First-principles data

## NbPtSSe3 in P3m1
PBE+D3(BJ) results
DOS within ~0.2 eV of EF: 0.483 states/eV per atom

## ScInY2O6 in R3, -3% biaxial strain in the (10-10) plane
PET-OMat-S (machine-learned potential) results
volume: 13 Å³/atom

## rock-salt YSb in Fm-3m
AM05 results
DOS within ~0.2 eV of EF: 0.147 states/eV per atom
arithmetic mean of the Voigt and Reuss shear moduli: 38.68 GPa
VRH Young's modulus: 97.44 GPa
elastic constant C11: 167.2 GPa
elastic constant C12: 17.72 GPa
elastic constant C44: 24.07 GPa

## TaNbCN in Pmm2
DFT-r2SCAN results
remark: doubtful: it includes the strain energy of another functional's geometry
total energy with respect to the Cm configuration with 75% unlike-atom pairs: -3.333 meV/atom

## AlInO3 in R3c, +1.6% biaxial strain in the (0001) plane
AM05 results
directional harmonic mean hole mass ⟨1/mh*⟩⁻¹: 1.999 m_e

## YLuTaNbO8 in P2
HSEsol results
calculated band gap: 5.0 eV

## 36R-ZnS
DFT-PBEsol results
volume: 19 Å³/atom
lab value: ZnS (10-layer polytype, P63mc): volume 19.76 Å³/atom (diffraction)

## ordered In0.75Ga0.25P in P-43m
DFT-PBE results
volume: 25 Å³/atom

## GaAlO3 in Cm, -2% biaxial strain in the (010) plane
MACE-MPA-0 (machine-learned potential) results
total energy per atom referenced to zero strain: 9.679 meV/atom
average of the two in-plane principal stresses (tension taken as positive): -7.730 GPa

## InGaAl2O6 in Cm, -3% uniaxial strain along [100], other dimensions held
DFT-PBE results
remark: doubtful
directional harmonic mean hole mass ⟨1/mh*⟩⁻¹: 0.882 m_e

## TcO2 in P4_2/mnm
DFT-PBEsol results
density: 6.918 g/cc
average nearest-neighbor distance ⟨dNN⟩: 1.923 Å
cell parameter a: 4.786 Å
unit cell dimension c: 2.722 Å
shortest interatomic distance involving Tc: 1.923 Å
lab value: TcO2 (P21/c): density 6.9 g/cm³

## Na2Sb4O11 in R-3c, +2% biaxial strain in the (10-10) plane
DFT-r2SCAN results
cell parameter a: 6.188 Å
unit cell dimension c: 36.37 Å
density: 5.753 g/cc
average nearest-neighbor distance ⟨dNN⟩: 2.037 Å
shortest center-to-vertex distance in the Sb coordination polyhedron: 1.968 Å
first-shell Sb bond distance (max.): 2.059 Å